First-principles data

- lanthanum lutetium aluminum oxide (LaLuAl2O6) in R32, under biaxial strain of +2% in the (0001) plane: PBE volume 11.0 Å³/atom
- beta-quartz GeO2 in P6222: PET-OMat-S (machine-learned potential) volume 16.8 Å³/atom; vs experimental value: GeO2 (P42/mnm): volume 9.20 Å³/atom (diffraction)
- hafnium niobium carbide (Hf3Nb3C4) in P3m1, P = 8 GPa: PBEsol volume 13.3 Å³/atom
- TiVN2 in P-6m2, at 4 GPa: LDA volume 8.5 Å³/atom
- Cu2CoSnS4 in Fmm2: MACE-MPA-0 (machine-learned potential) volume 19.5 Å³/atom; vs experimental value: Cu2CoSnS4 (I-42m): volume 19.63 Å³/atom (diffraction)
- GeSc2Se2Te2 in Imm2: PET-OMAD-S (machine-learned potential) volume 25.4 Å³/atom
- L12 Ag3In: MACE-MPA-0 (machine-learned potential) volume 19.0 Å³/atom; vs experimental value: volume 17.79 Å³/atom (diffraction)
- CGaNb2 MAX phase: r2SCAN volume 14.4 Å³/atom